| Crystal | Space group | System | Theory | Remark | Result | observed |
|---|---|---|---|---|---|---|
| IrNiGe | P6₃/mmc, #194 | - | SevenNet-l3i5 (machine-learned potential) | - | enthalpy of formation -0.21 eV per atom | - |
| Hf₈O₁₃ | R3̄, #148 | - | AM05 | doubtful | harmonic mean of the directional hole effective masses 0.702 m0 | - |
| Au₂CoAl | P3m1, #156 | at 2.5 GPa | EAM (force field) | doubtful: it relaxed to a cell whose proportions differ from the given one's by over 8% | atomic volume 15.3 Å^3/atom | - |
| LiAg3Cl4 | C2/m | +1.5% biaxial strain in the (001) plane | GGA-PBEsol | doubtful | harmonic mean of the directional hole effective masses 0.963 m0 | - |
| Ba2TiSnO6 | P4/mmm | +2.4% uniaxial strain along [001] | r²SCAN | - | electron band mass 0.39 m0 | - |
| iridium (Ir) | - | - | LDA (VWN) | - | electronic density of states near the Fermi level (within about 0.2 eV) 0.945 states/eV per atom; average v_F 7.739 10⁵ m/s | - |
| Sn2Ge2SSe3 | Pm | -3% biaxial strain in the (001) plane, other dimensions held | PBEsol0 | - | computed bandgap energy 1.08 eV | - |
| murdochite-type Ni₆MnO₈ | - | -1% uniaxial strain along [110] | GGA-PBE | not the ground state | magnetization M 0.91 μB per atom | - |
| KNaI2 | R-3m | - | r2SCAN0 | - | computed bandgap energy 5.93 eV | - |
| InGa₃Al₂P₆ | Pm, #6 | - | SevenNet-l3i5 (machine-learned potential) | without LO-TO splitting | highest-frequency Γ mode without LO–TO splitting 401 cm⁻¹ | - |
| CaTi₂O₅ | Pmmn, #59 | - | HSE | - | computed E_g^dir 4.700 eV | - |
| RbFeHfF₇ | Cmcm, #63 | - | r²SCAN | - | maximum site-projected spin moment 3.730 Bohr magnetons | - |
| Pt₂Cu₃ | R3̄m, #166 | -1% biaxial strain in the (11-20) plane | PET-OMat-S (machine-learned potential) | - | atomic volume 13.4 Å^3/atom | - |
| zinc monosulfide (ZnS) | P6₃mc, #186 | +1.6% biaxial strain in the (0001) plane | GGA-PBEsol | - | harmonic mean of the directional hole effective masses 0.379 m0; energy relative to the unstrained structure 4.273 meV per atom; mean biaxial stress (tension positive) 2.459 GPa | unstrained ZnS (phase not stated): hole mass = 0.59 m_e |
| rutile germanium(IV) oxide | P4₂/mnm, #136 | +2.25% biaxial strain in the (110) plane | MACE-MPA-0 (machine-learned potential) | - | energy relative to the unstrained structure 16.81 meV per atom; mean biaxial stress (tension positive) 11.76 GPa | - |
| Mg3H4O5 | P-3m1 | - | r2SCAN+D3(BJ) | - | computed bandgap energy 4.91 eV | - |
| CdCoO₂ | Pmc2₁, #26 | spins ferromagnetic | GGA-PBEsol | - | magnetization M 0.77 μB per atom | - |
| HfMo₂CN₂ | P3̄m1, #164 | on the lattice of HfNb2CN2 | GGA-PBE | - | electronic density of states near the Fermi level (within about 0.2 eV) 0.551 states/eV per atom | - |
| MoAg | Cmmm, #65 | -2% biaxial strain in the (100) plane | GGA-PBE | - | D_calc 10.35 g cm⁻³; average nearest-neighbor distance ⟨d_NN⟩ 2.671 Å; minimum distance from Ag to its nearest neighbors 2.671 Å | - |
| vanadium(III) nitride (VN) | P6̄2m, #189 | - | GGA-PBE | - | enthalpy of formation -1.03 eV per atom | VN (face centred cubic, Fm-3m): formation enthalpy = -218 kJ/mol |
| GeBiSbTe₄ | - | two-dimensional structure, +3% uniaxial strain along a shortest lattice vector | HSE06@PBE | doubtful | IP 4.80 eV | - |
| MoGa | P2₁3, #198 | - | TPSS | - | electronic density of states near the Fermi level (within about 0.2 eV) 0.713 states/eV per atom | - |
| rocksalt scandium(III) nitride | - | +1.5% uniaxial strain along [001], other dimensions held | PET-MAD-S 1.6 (machine-learned potential) | without LO-TO splitting | highest-frequency Γ mode without LO–TO splitting 366 cm⁻¹ | ScN (Fm-3m): highest zone-centre phonon = 340.7 cm⁻¹ (film, spectroscopic ellipsometry) |
| CsCaVF6 | Imma | - | PBE+U | - | unit cell dimension a 7.863 Å; b-axis lattice constant 7.941 Å; cell parameter along the c axis 10.87 Å | - |
| Ti₂SSe₂Te | Cm, #8 | on the lattice of Hf2SSe2Te | PBE+D3(BJ) | - | average nearest-neighbor distance ⟨d_NN⟩ 2.561 Å; Ti-site bond length averaged over the 6 nearest neighbours 2.620 Å | - |
| Cs₂PbSnI₆ | P4/mmm, #123 | - | GGA-PBEsol | - | electron band mass 0.14 m0 | - |
| GeTiO₄ | F4̄3m, #216 | - | MACE-MPA-0 (machine-learned potential) | - | atomic volume 23.1 Å^3/atom | - |
| SiGe | P3m1, #156 | +2% uniaxial strain along [0001], other dimensions held | GGA-PBEsol | without LO-TO splitting | highest-frequency Γ mode without LO–TO splitting 468 cm⁻¹ | Si0.5Ge0.5 (diamond-type random alloy, Fd-3m): highest zone-centre phonon = 490 cm⁻¹ (film, 300 K, Raman scattering) |
| ScIn₃B₂N₆ | Cm, #8 | - | PET-OMat-S (machine-learned potential) | without LO-TO splitting | highest-frequency Γ mode without LO–TO splitting 947 cm⁻¹ | - |
| HfTiNb₂N₄ | Pmm2, #25 | - | AM05 | doubtful: it includes the strain energy of another functional's geometry | enthalpy of formation -1.70 eV per atom | - |
| Zr₉V₃ReSi | P6₃/mmc, #194 | - | GGA-PBE | - | maximum site-projected spin moment 0.000 Bohr magnetons | - |
| WZ aluminium arsenide | - | - | r2SCAN+D3(BJ)-ATM+SOC | - | arithmetic mean of the Voigt and Reuss shear moduli 43.85 GPa; polycrystalline Young's modulus (Hill) 110.8 GPa; C11 142.7 GPa; C12 53.12 GPa; C13 36.37 GPa | AlAs (F-43m): shear modulus = 42.4 GPa, Young's modulus = 116 GPa |